Simulation summary

crystal & symmetry & case & theory & remark & highest-frequency Γ mode without LO–TO splitting [cm^-1] & lab value \\
\hline
C14H10 & P21 & at 2 GPa & r2SCAN+D3(BJ) & without LO-TO splitting & 3238 & C14H10 (P21) at ambient pressure: highest zone-centre phonon 3088 cm⁻¹ (295 K, Raman scattering) \\
trigonal CuLi$_{2}$IrH$_{6}$ & #164 & - & DFT-LDA & without LO-TO splitting & 2035 & - \\
NaCrTe2 & P-3m1 & - & r2SCAN meta-GGA & without LO-TO splitting & 235 & - \\
In3PtAu2 & P4/mmm & - & r2SCAN meta-GGA & without LO-TO splitting & 174 & - \\
ErNiGa5 & P4/mmm & - & SevenNet-0 (machine-learned potential) & without LO-TO splitting & 224 & - \\
tetragonal V$_{5}$CrFe$_{4}$ & #123 & - & r2SCAN meta-GGA & doubtful; without LO-TO splitting & 300 & - \\
BaTaIrO6 & P312 & - & r2SCAN meta-GGA & without LO-TO splitting & 725 & - \\
C20H12N4S4 & C2/c & - & r2SCAN+D3(BJ) & without LO-TO splitting & 3246 & - \\